Simulation summary

1. LiLa2C3O9F (P-6m2, hexagonal): SevenNet-l3i5 (machine-learned potential) average volume per atom 12.1 Å3/atom
2. ScZr2N3 (C2/m, monoclinic): PET-OMat-S (machine-learned potential) average volume per atom 11.9 Å3/atom
3. SrBrI (P4/nmm, tetragonal): PBEsol average volume per atom 33.3 Å3/atom
4. Zr2CuAl (I4/mmm, tetragonal): r2SCAN average volume per atom 18.3 Å3/atom
5. AgCu2PS4 (Pmn2_1, orthorhombic), (001) in-plane biaxial strain of -0.8%: PET-OMat-S (machine-learned potential) average volume per atom 18.6 Å3/atom
6. Ge3As4 (Fd-3m, cubic): LDA average volume per atom 21.5 Å3/atom
7. Li2O (P42/mnm): PET-OMAD-S (machine-learned potential) average volume per atom 9.3 Å3/atom [experiment: Li2O (Fm-3m): volume = 8.26 Å³/atom (diffraction)]
8. BaCrF6 (R-3m), at 8 GPa: r2SCAN average volume per atom 12.6 Å3/atom [experiment: BaCrF6 (R-3m) at ambient pressure: volume = 13.83 Å³/atom (diffraction)]
9. wurtzite indium nitride, (10-10) in-plane biaxial strain of -4.5%: PET-OMAD-S (machine-learned potential) average volume per atom 14.8 Å3/atom [experiment: unstrained InN (P63mc): volume = 15.39 Å³/atom (diffraction)]
10. HfZrN2O (I4mm, tetragonal): PBEsol average volume per atom 17.3 Å3/atom
11. Be5STe4 (R3m, rhombohedral): SevenNet-l3i5 (machine-learned potential) average volume per atom 21.1 Å3/atom
12. CsK2Cl3 (P-3m1, trigonal): r2SCAN average volume per atom 34.7 Å3/atom
13. LaYGe2 (Amm2, orthorhombic): optPBE-vdW average volume per atom 25.4 Å3/atom
14. C7Si (R3m, rhombohedral): LDA average volume per atom 6.6 Å3/atom
15. MnCoNiAl (F-43m): r2SCAN average volume per atom 11.8 Å3/atom
16. Mg2Cu3As (R-3m, rhombohedral): r2SCAN average volume per atom 14.8 Å3/atom